Simulation summary

Compound, Space group, Case, Theory, Remark, Result, expt.
tetragonal Ba2CoAgN (barium cobalt silver nitride), P4/mmm, -, r2SCAN, -, mass density 6.385 g cm⁻³; average nearest-neighbor distance 2.543 Å; cell length a 5.790 Å; unit-cell edge length c 3.534 Å; average of the 10 shortest interatomic distances from the Ag site 3.420 Å, -
Hf4NbCN4, R3m, on the lattice of Ti4NbCN4, r2SCAN, -, theoretical band gap 0.00 eV, -
beta-Li3N, P63/mmc, -, r2SCAN, -, harmonic mean of the directional hole effective masses 1.242 m_e, -
Sr2CoAuIn4, Amm2, -, PBEsol, -, cell volume per atom 23.9 A^3/atom, -
rhombohedral ordered Zr0.5Ti0.5PtSi, R3m, -, PBEsol, -, arithmetic mean of the Voigt and Reuss shear moduli 70.00 GPa; Young's modulus (Voigt–Reuss–Hill average) 185.1 GPa; elastic stiffness constant C11 278.5 GPa; elastic stiffness constant C12 124.7 GPa; elastic stiffness constant C13 117.6 GPa, -
monoclinic cesium tetraiodozincate, P2_1/m, -, TASK, doubtful, harmonic mean of the directional hole effective masses 0.814 m_e, -
Sr4Hg5La, P4/mmm, -, HSE06, -, theoretical band gap 0.00 eV, -
tetragonal carbon diselenide, P4_2/mnm, -, HSE06+D3, doubtful: it relaxed to a cell whose proportions differ from the given one's by over 8%, cell volume per atom 35.7 A^3/atom, -
orthorhombic titanium trisulfide, Cmcm, -, r2SCAN+D3(BJ), -, theoretical band gap 0.42 eV, "TiS3 (P21/m): band gap 0.9 eV (77 K, photocurrent spectroscopy)"
monoclinic C4H7BrINTe2, Cc, pressurized to 9 GPa, DD-r2SCANH, -, theoretical band gap 2.21 eV, -
anti-ThCr2Si2-type Gd2BiO2, -, +3% shear deformation between [100] and [001], BEEF-vdW, -, magnetic moment per atom 2.79 Bohr magnetons per atom, -
rhombohedral manganese ditelluride, R-3m, -, LDA (VWN), -, magnetic moment per atom 1.00 Bohr magnetons per atom, -
Ti3TaNb2GeSi2, Imm2, -, PBEsol, -, electronic DOS in a window of about ±0.4 eV centered on the Fermi energy 0.777 states/eV per atom; energy relative to the ordered Amm2 structure -0.130 meV/atom, -
orthorhombic Mn2Co5Si (manganese cobalt silicide), Pbam, -, vdW-DF2, doubtful: the result may owe much to the strain of another method's geometry, magnetic moment per atom 1.32 Bohr magnetons per atom, -
C4H6N6O3, C2/c, -, HSE06+D3, -, theoretical min. direct gap 3.444 eV, -
orthorhombic ordered Li0.5Na0.5BiTe2, Imma, "ordering with Imma symmetry, 62% of pairs unlike", PBEsol, -, cell volume per atom 29.9 A^3/atom, -